Computed values

Crystal & Symmetry & System & Functional & Calculated band gap [eV] & measured \\
\hline
ordered Cd₀.₅Zn₀.₅Te & Pmm2, #25 & under biaxial strain of -1% in the (001) plane & evGW@r2SCAN & 2.01 & - \\
ordered LiMg₀.₅Zn₀.₅Bi & P4̄m2, #115 & lattice fixed to that of Li₂MgZnSb₂ & LC-ωPBE & 4.62 & - \\
β′-MoO₃ & - & under biaxial strain of -1% in the (001) plane & DD-r2SCANH & 3.02 & unstrained MoO3 (orthorhombic alpha-MoO3, Pnma): band gap = 3.2 eV \\
HNa & Fm3̄m, #225 & - & WC & 3.65 & - \\